First-principles data

DFT (PBEsol) run on SnSi2 (Imma), (001) in-plane biaxial strain of -2.25% finished: calculated bandgap energy = 0.0 eV
HSE06 hybrid DFT run on Ca2Ag6AlGa3 (P-6m2) finished: calculated bandgap energy = 0.0 eV
HSE12s run on Sr4GeS5 (I4), at 4 GPa finished: calculated bandgap energy = 2.8 eV
HSE06 hybrid DFT run on MgAg2SiSe4 (I-4), keeping the MgAg2SiS4 lattice finished: calculated bandgap energy = 2.7 eV
HSE06 hybrid DFT run on MgCdTe2 (Pmn2_1) finished: calculated bandgap energy = 2.3 eV
DFT (PBEsol) run on Al4P3As (P-4m2), +0.8% uniaxial strain parallel to [100] finished: calculated bandgap energy = 1.3 eV
HSE06 hybrid DFT run on AlB2N2P (I-4m2), +1.5% uniaxial strain along [110] finished: calculated bandgap energy = 2.1 eV
HSE06 hybrid DFT run on TaZr2 (Cmmm) finished: calculated bandgap energy = 0.0 eV
evGW0@r2SCAN run on ScCuTe2 (P-42_1m) finished: calculated bandgap energy = 1.1 eV
rVV10 run on Ge3S3Se2Te (P3m1) finished: calculated bandgap energy = 0.0 eV
HSE06 hybrid DFT run on ZrPtNiZn (I-4m2) finished: calculated bandgap energy = 0.0 eV
HSEsol run on Al3TaO7 (C222_1) finished: calculated bandgap energy = 4.5 eV
AM05 run on Cu2PtNiAl2 (P4mm) finished: calculated bandgap energy = 0.0 eV
r2SCAN+SOC run on HfV3P2 (I4mm), (110) in-plane biaxial strain of -1.5% finished: calculated bandgap energy = 0.0 eV
MN12-SX run on chalcopyrite Ga2AsP (I-42d) finished: calculated bandgap energy = 1.9 eV; vs experiment: Ga2AsP (alloy, F-43m): band gap = 2.0 eV (300 K)
HISS+SOC run on Be2PbZnTe4 (P3m1), keeping the Be2HgZnTe4 lattice finished: calculated bandgap energy = 0.8 eV